Simulation summary

Compound & Symmetry & System & Functional & Remark & Cell volume per atom [Å^3/atom] & lab value \\
\hline
BiRhI6 & C2 & -1.5% uniaxial strain along [100] & SevenNet-l3i5+D3(BJ) (machine-learned potential) & - & 37.0 & - \\
cubic Ti$_6$Ga$_2$BC & Fm$\bar{3}$m, cubic & - & DFT-r2SCAN & - & 14.7 & - \\
Ti3AuN & Pm-3m & +1% biaxial strain in the (001) plane & PET-OMat-S (machine-learned potential) & - & 14.3 & - \\
T′-phase lanthanum cuprate & - & (100) biaxial strain, ε = -1.5% & DFT-PBEsol & - & 13.8 & unstrained La2CuO4 (Cmce): volume = 13.58 Å³/atom (diffraction) \\
tetragonal digallium pentatelluride & I4/m, tetragonal & - & DFT-r2SCAN & - & 32.8 & - \\
Ge3Sn & P3m1 & - & BEEF-vdW & - & 27.6 & - \\
monoclinic Mg$_3$Zn$_2$O$_5$ & C2/m, monoclinic & (010) biaxial strain, ε = -1.5% & DFT-HSE06 & - & 9.3 & - \\
monoclinic NbSe$_2$I$_2$ & C2/m, monoclinic & - & HSE06+D3 & - & 30.5 & - \\
tetragonal Mg$_2$PtCu & P4/mmm, tetragonal & - & PET-MAD-S 1.6 (machine-learned potential) & doubtful: it relaxed to a cell whose proportions differ from the given one's by over 8% & 15.3 & - \\
trigonal SnSi$_2$ & P3m1, trigonal & (0001) biaxial strain, ε = +1.2% & SevenNet-0 (machine-learned potential) & - & 25.1 & - \\
Ga2Al2Bi3Sb & C2 & - & r2SCAN+rVV10 & - & 31.0 & - \\
tetragonal La$_3$Ga$_2$ & I4/mmm, tetragonal & (001) biaxial strain, ε = -3% & HSEsol & doubtful: it relaxed to a cell whose proportions differ from the given one's by over 8% & 29.2 & - \\